Within DFT (PBEsol), Ag3Ni2F7 in I4/mmm, #139 (at 16 GPa) is found to have a mean atomic volume of 11.2 Å3/atom. Within r2SCAN+D3(BJ), WVS2Se2 in P-6m2, #187 is found to have a mean atomic volume of 19.0 Å3/atom. PdCo2Sn4 in C2/m, #12 (-0.8% biaxial strain in the (100) plane) was studied in MACE-MPA-0 (machine-learned potential), where its mean atomic volume equals 18.7 Å3/atom. Within PET-OMat-S (machine-learned potential), CrFePt2 in Pmmn, #59 is found to have a mean atomic volume of 13.3 Å3/atom. Within DFT (PBEsol), Ir7Al3 in C2/m, #12 (+2% biaxial strain in the (010) plane) is found to have a mean atomic volume of 14.1 Å3/atom. Hf5Sb4 in P6_3/mcm, #193 was studied in vdW-DF3-opt2, where its mean atomic volume equals 21.5 Å3/atom. Within rev-vdW-DF2, Sn2GeS6 in R-3, #148 (at 3 GPa) is found to have a mean atomic volume of 20.3 Å3/atom. Within PET-OMat-S (machine-learned potential), BaPdO3 in P6_3/mmc, #194 is found to have a mean atomic volume of 15.4 Å3/atom. Within r2SCAN+rVV10, Ge5S6 in R-3m, #166 (remark: doubtful: it relaxed to a cell whose proportions differ from the given one's by over 8%) is found to have a mean atomic volume of 20.3 Å3/atom. Within DFT (PBEsol), Ta6IrRh in Pm-3, #200 is found to have a mean atomic volume of 16.7 Å3/atom. Mg3MoN3 in Cmcm, #63 was studied in r2SCAN meta-GGA, where its mean atomic volume equals 11.5 Å3/atom. Within HISS, Hf3MoC4 in I4/mmm, #139 is found to have a mean atomic volume of 11.7 Å3/atom. ordered Ta0.5Nb0.5N in P-3m1, #164 (-0.75% biaxial strain in the (11-20) plane) was studied in optB88-vdW, where its mean atomic volume equals 10.9 Å3/atom. TaSiC2 in R3m was studied in DFT-LDA, where its mean atomic volume equals 12.3 Å3/atom. Within PET-OMat-S (machine-learned potential), HfTiV2N4 in Pmm2, #25 (+1.6% uniaxial strain along [001]) is found to have a mean atomic volume of 10.0 Å3/atom. YNbSe4 in I4_1/a, #88 (at 4 GPa) was studied in SevenNet-l3i5 (machine-learned potential) (remark: doubtful: it relaxed to a cell whose proportions differ from the given one's by over 8%), where its mean atomic volume equals 23.7 Å3/atom. Within r2SCAN meta-GGA, Pb2S3 in P21/c is found to have a mean atomic volume of 25.9 Å3/atom. Mg6Pd2AlGa in Pmm2 was studied in HSE12s, where its mean atomic volume equals 19.2 Å3/atom. Within DFT (PBEsol), Ga2SnTe in I-42d is found to have a mean atomic volume of 29.6 Å3/atom. Within GFN1-xTB (tight binding), NbSi5C6 in P-4m2, #115 is found to have a mean atomic volume of 11.7 Å3/atom. Cu2InAlS2Se2 in P1, #1 (at 6 GPa) was studied in HSE06 hybrid DFT, where its mean atomic volume equals 20.0 Å3/atom. Within DFT (PBEsol), HfV2C2 in R-3m, #166 (-1.5% uniaxial strain along [11-20]) is found to have a mean atomic volume of 11.3 Å3/atom. MnInSi in Pnma, #62 was studied in r2SCAN meta-GGA, where its mean atomic volume equals 15.0 Å3/atom. C10H10Br6IN2P in C2/m, #12 (at 3 GPa) was studied in rVV10, where its mean atomic volume equals 13.9 Å3/atom. Within SOGGA, Rb2Ag2HfTe4 in C2/m, #12 is found to have a mean atomic volume of 30.0 Å3/atom. Within MACE-MPA-0 (machine-learned potential), Pt2CuAl in P2/m, #10 is found to have a mean atomic volume of 14.5 Å3/atom. Within HSE06 hybrid DFT, MnFe6 in C2/m, #12 (remark: not the ground state; doubtful: it relaxed to a cell whose proportions differ from the given one's by over 8%) is found to have a mean atomic volume of 13.3 Å3/atom. anatase TiO2 (-2% biaxial strain in the (001) plane) was studied in PBEsol+U, where its mean atomic volume equals 11.5 Å3/atom. In experiments on unstrained TiO2 (I41/amd), the volume is 11.36 Å³/atom (diffraction). Li2CdSiSe3Te in Cm, #8 was studied in MACE-MPA-0 (machine-learned potential), where its mean atomic volume equals 26.2 Å3/atom. Within vdW-DF2, Li4Co7O16 in P2_1, #4 is found to have a mean atomic volume of 10.2 Å3/atom. Within r2SCAN meta-GGA, MoNi5Al4 in P4/mmm (+1.5% biaxial strain in the (001) plane) is found to have a mean atomic volume of 12.0 Å3/atom. L12 Pd3Sn in Pm-3m, #221 (-1.5% biaxial strain in the (111) plane) was studied in r2SCAN meta-GGA, where its mean atomic volume equals 15.8 Å3/atom. As measured, unstrained Pd3Sn (Pm-3m) has a volume of 15.61 Å³/atom (diffraction).